Calculated properties

With r2SCAN+rVV10, we obtain for AsCaMgSbSr in No. 36 an elastic constant C11 of 97.1 GPa, an elastic constant C12 of 34.4 GPa, an elastic constant C13 of 20.4 GPa, an elastic constant C22 of 81.1 GPa, an elastic constant C23 of 17.6 GPa and an elastic constant C33 of 74.6 GPa.
Calculations on AgAl4Ca2Ga3 in No. 115 with r²SCAN yield an unscreened Drude plasma energy of 4.23 eV, a smallest eigenvalue of the unscreened plasma frequency tensor of 1.76 eV, a lowest plasmon energy of 13.34 eV, a solar absorptance of an opaque sample of 41 %, a visible light transmittance of a 10 nm film of 15 % and an energy width ΔE of the hyperbolic window of 0.27 eV.
Calculations on Ag3Au2Sc4 in No. 164 with r²SCAN yield a mean Bader atomic volume of scandium of 11.8 Å^3, a mean Bader atomic volume of silver of 23.3 Å^3 and a mean Bader atomic volume of gold of 29.1 Å^3.
With r2SCAN+U, we obtain for Ba4YNp3O12 in C2/m a mean Bader atomic volume of barium of 24.3 Å^3, a mean Bader atomic volume of yttrium of 12.3 Å^3, a mean Bader atomic volume of neptunium of 15.6 Å^3 and a mean Bader atomic volume of oxygen of 15.1 Å^3.
With r²SCAN, we obtain for AgLa2RhZn4 in No. 38 a real part of the dielectric constant at a wavelength of 633 nm of -1.9 and an imaginary dielectric function ε2(633 nm) of 21.
Calculations on As2KRbZn2 in No. 164 with r2SCAN+rVV10 yield an absolute value of the nuclear quadrupole coupling constant of potassium of 1.94 MHz, a max. NQR freq. (K) of 0.968 MHz, an EFG tensor eigenvalue Vzz for Zn of 12.7 ×10²¹ V/m², an electric field gradient asymmetry η at the zinc nucleus of 0.00, an absolute value of the nuclear quadrupole coupling constant of zinc of 37.5 MHz and a max. NQR freq. (Zn) of 11.3 MHz.
When CaTe (Fm-3m) is measured, the optical gap is 4.1 eV. Calculations on rock-salt CaTe in Fm-3m with GW (G0W0 from r2SCAN) yield a computed minimum direct band gap of 4.37 eV, a QP weight at the VBM of 0.79, a quasiparticle weight at the conduction band minimum of 0.80, a bandgap calculated with spin–orbit coupling (SOC) of 2.91 eV and a computed Eg^dir (with SOC) of 4.14 eV.
With r2SCAN+U, we obtain for CaClCuO3Sm in No. 129 a net magnetic moment excluding 4f moments of 0.00 μB per formula unit.
With r2SCAN+rVV10, we obtain for Cs3PaSe8 in No. 121 an occupied Se 4p band center relative to the valence band maximum of -2.39 eV.
With r²SCAN, we obtain for Ca3N6YZr2 in No. 12 a mean ε2 over 800–2500 nm (interband only, no Drude term) of 5.5.
Calculations on Sc4In3 in R-3 with r²SCAN yield a mean atomic volume of 23 Å³/atom.
Calculations on MgCu6Si2 in P4/mmm with r²SCAN yield a Bader partial charge averaged over Mg sites of 1.66 e, a Bader partial charge averaged over Cu sites of -0.15 e and a Bader partial charge averaged over Si sites of -0.37 e.